1. SnSi2 [I-4m2], -1.5% biaxial strain in the (001) plane: LDA computed smallest direct gap 0.268 eV
2. Mo₂TeS₃ [Cm], +3% axial strain in the [001] direction: PBE+D3(BJ) (remark: doubtful: the k-points may have missed a band edge, or a crossing of bands) electron effective mass 0.62 electron masses
3. AlN [Fm3̄m], (111) biaxial strain, ε = +1.6%: PBE+D4 volume 8.4 Å³ per atom; vs expt.: unstrained AlN (P63mc): volume 10.43 Å³/atom (diffraction)
4. ZrN [P6₃/mmc]: GGA-PBE volume 12.1 Å³ per atom; vs expt.: ZrN (Fm-3m): volume 11.99 Å³/atom (diffraction)
5. In6P5As [C222]: r²SCAN electron effective mass 0.07 electron masses
6. AlB₅N₆ [Amm2], pressure: 1.5 GPa: LDA (remark: doubtful) hole mass (harmonic mean over directions) 1.150 m_e
7. ZrReSe₄ [P6̄m2], +2.4% axial strain in the [112̄0] direction: PBE+D3(BJ) mean transverse strain -0.963 %
8. InSb, +1% axial strain in the [001] direction: HSE03 computed band gap 0.00 eV; vs expt.: unstrained InSb (cubic, F-43m): band gap 0.18 eV (300 K)
9. GeSc₂Te₄ [I4̄m2]: PET-MAD-S 1.6 (machine-learned potential) volume 29.5 Å³ per atom
10. rutile (TiO₂), (100) biaxial strain, ε = -3%: r²SCAN volume 10.1 Å³ per atom; vs expt.: unstrained TiO2 (P42/mnm): volume 10.39 Å³/atom (300 K, diffraction)
11. Zr₄CN₃ [Cmmm]: GGA-PBEsol density of states within about 0.2 eV of the Fermi level 0.281 states/eV per atom
12. WSe3 [Imma]: GGA-PBEsol density 7.772 g/cm³, mean distance to the nearest neighbour 2.468 Å, lattice constant a 7.014 Å, lattice constant b 8.705 Å, lattice constant c 5.890 Å, mean distance from the Se site to its 2 nearest neighbours 2.471 Å
13. NiAs-type NiSe, pressure: 7.5 GPa: LDA volume 13.7 Å³ per atom; vs expt.: NiSe (P63/mmc) at ambient pressure: volume 15.55 Å³/atom (diffraction)
14. Ga₂Al₃P₃As₂ [R3m], +2.25% axial strain in the [0001] direction: MACE-MPA-0 (machine-learned potential) volume 22.1 Å³ per atom
15. GeSiCSn [Cm], (100) biaxial strain, ε = +0.75%: GGA-PBE density of states within about 0.2 eV of the Fermi level 0.304 states/eV per atom, energy relative to the unstrained cell 0.735 meV/atom, mean in-plane stress, positive in tension 0.897 GPa
16. Cd₂AsCl [P3m1], pressure: 3 GPa: PBE+D3(BJ) (remark: without LO-TO splitting) highest zone-center phonon 220 cm⁻¹
17. NaCoO2 [Pmmn]: PBEsol0 largest spin moment on one atom 1.933 μB
18. MnP-type NiGe, (001) biaxial strain, ε = +1.5%: LDA density of states within about 0.2 eV of the Fermi level 0.302 states/eV per atom
19. YbReMnSb₂ [P3m1], -0.75% axial strain in the [0001] direction: GGA-PBE volume 23.1 Å³ per atom
20. 2H-CuGaO2 [P63/mmc]: HSE computed smallest direct gap 3.820 eV; vs expt.: CuGaO2 (Pna21): optical gap 1.47 eV (at an unstated temperature, by diffuse reflectance, on a powder)
21. Co₂SeS [P6̄m2]: GGA-PBEsol density of states within about 0.2 eV of the Fermi level 0.858 states/eV per atom, mean Fermi velocity 2.770 10⁵ m/s, shear modulus (Hill average) 34.26 GPa, Young's modulus (Hill average) 96.29 GPa, elastic constant C11 239.0 GPa, elastic constant C12 128.8 GPa
22. Cs₂V₂Bi₂O₇ [Imm2]: PBE+U formation energy -1.94 eV per atom
23. IrCo₃Si₈ [R3̄m], pressure: 7.5 GPa: GGA-PBE computed band gap 0.00 eV
24. InSbTe₃, two-dimensional structure, ε_biax = +3.2% in plane: MACE-MPA-0 (machine-learned potential) energy relative to the unstrained cell 12.46 meV/atom, mean in-plane stress, positive in tension 1.812 N/m